Simulation summary

Q: What does PET-OMat-S (machine-learned potential) give for HfTi₃NbN₅ (I4mm, No. 107)?
A: The volume is 10.4 Å³ per atom.

Task: estimate the SevenNet-0 (machine-learned potential) result for Ba₃In₂O₅F₂ (I4/mmm, No. 139).
Answer: volume 17.5 Å³ per atom

In the lab, BaS (Fm-3m) shows a volume of 32.58 Å³/atom (diffraction).
Task: estimate the PW91 result for B1 barium monosulfide.
Answer: volume 33.5 Å³ per atom

Q: What does PET-OMat-S (machine-learned potential) give for CdZn₂S₃ (P3m1, No. 156) (-2.4% [11̄00] uniaxial strain)?
A: The volume is 21.9 Å³ per atom.

Task: estimate the PBEsol result for Si6C (R3m).
Answer: volume 17.1 Å³ per atom

Q: What does PET-OMat-S (machine-learned potential) give for In2AlAs3 (I-4m2)?
A: The volume is 27.4 Å³ per atom.

Q: What does PBE+U give for V2Fe2O3F9 (P1)?
A: The volume is 14.0 Å³ per atom.

Q: What does r2SCAN give for Nb₂CSi (R3̄m, No. 166)?
A: The volume is 14.2 Å³ per atom.